SiC (space group Pm), B substituting for C (site 2 of 6), 1 in 12 by TPSS -> density of states within about 0.4 eV of the Fermi level 0.042 states/eV per atom
hcp yttrium (space group #194), Yᵢ× defect, 36-atom supercell by DFT (LDA) -> density of states within about 0.4 eV of the Fermi level 1.597 states/eV per atom
ordered Sc₀.₅Ga₀.₅N (112̄0) surface (space group #156), t_film = 6.8 Å by hybrid DFT (HSE06) -> ionization potential 5.10 eV
ilmenite cadmium metastannate (112̄0) surface, t_film = 5.5 Å by PBE0 -> calculated band gap 3.47 eV [expt.: bulk CdSnO3 (ilmenite, R-3): band gap = 3.07 eV]
ordered Sn₀.₅Ge₀.₅O₂ (space group #31), Sb_Sn defect, 1 in every 4 substituted by PBE+D3(BJ) (remark: doubtful: it includes the strain energy of another functional's geometry) -> substitution energy 1.57 eV
YNbO4 (space group P21), (100) surface, 15.3 Å film by DFT-PBE -> calculated band gap 2.54 eV [expt.: YNbO4 (C2/c): optical gap = 4.4 eV (at an unstated temperature, from Tauc plots of transmittance, on a single crystal)]
rocksalt barium oxide (space group #225) by DFT (r2SCAN) -> hole mass (harmonic mean over directions) 1.056 m_e
ordered Si₀.₅Ge₀.₁₂₅Sn₀.₃₇₅ (space group #3), v_Ge× defect, 32-atom supercell, elemental reference states by MACE-MPA-0 (machine-learned potential) -> defect formation energy 1.05 eV
In₆As₃Sb₂P (space group #157) by DFT-PBE (remark: doubtful: it includes the strain energy of another functional's geometry) -> energy of mixing from In2AsSb and In2AsP in the P3m1 structure -4.016 meV/atom
HfSSe (space group #187), v_S× defect, 24-atom supercell by PBE+D3(BJ) -> density of states within about 0.4 eV of the Fermi level 0.192 states/eV per atom
ordered MgSi₀.₂₅Ge₀.₇₅N₂ (space group #1) by hybrid DFT (HSE06) (remark: doubtful: it includes the strain energy of another functional's geometry) -> energy of mixing from MgGeN2 and MgSiN2 in the Pna21 structure 3.542 meV/atom
orthorhombic ruthenium ditelluride by PET-OMAD-S (machine-learned potential) -> energy of formation -0.31 eV per atom [expt.: RuTe2 (Pa-3): formation enthalpy = -121.1 kJ/mol (powder, 298.15 K, Knudsen effusion mass spectrometry at 860-1030 K)]
Na₂Zn₃Te₄ (space group #215) by DFT-PBEsol -> lattice constant a 6.432 Å
ordered In₀.₄Ga₀.₄Al₀.₂P (space group #8), v_P× defect (site 5 of 5), 30-atom supercell, elemental reference states by DFT-PBE (remark: doubtful: it includes the strain energy of another functional's geometry) -> defect formation energy 2.82 eV
ordered Ge₀.₅Si₀.₅O₂ (100) surface (space group #31), t_film = 7.0 Å by DFT-PBEsol -> electron affinity 5.90 eV
nickel cobalt sulfide (space group #141), Cu_Ni defect, 1 in every 4 substituted by DFT (LDA) -> density of states within about 0.4 eV of the Fermi level 0.497 states/eV per atom
WMoSe4 (space group P-6m2), neutral Mo vacancy, under -1.2% of biaxial strain in the (0001) plane, 24-atom cell, from the pure elements by PBE+D3(BJ) -> defect formation energy 5.21 eV
FeNiB (space group Ima2), (010) surface, 10.0 Å film by DFT (r2SCAN) (remark: doubtful: it includes the strain energy of another functional's geometry) -> surface energy 2.87 J/m²
Ti2CN (space group R-3m), neutral C-on-N antisite, under +1.5% of biaxial strain in the (0001) plane ({111} on the underlying cubic axes), 28-atom cell, from the pure elements by DFT (LDA) -> defect formation energy 2.46 eV
Mg2Pb (space group Fm-3m), (110) surface, 9.8 Å film by DFT (r2SCAN) -> electron affinity 3.65 eV
LuGaO₃ (001) surface (space group #12), t_film = 6.0 Å by hybrid DFT (HSE06) -> ionization potential 7.37 eV
Pt₃Pd₂ (space group #12), Ni_Pd defect, 1 in every 12 substituted by DFT-PBEsol -> substitution energy 0.05 eV
SnPb₃Se₄ (space group #221) by optB88-vdW -> volume 29.9 Å³ per atom
thorium dioxide (space group #225), H_O defect, 1 in every 16 substituted by DFT-PBEsol -> net spin moment of the cell 1 μB, largest spin moment on one atom 0.044 μB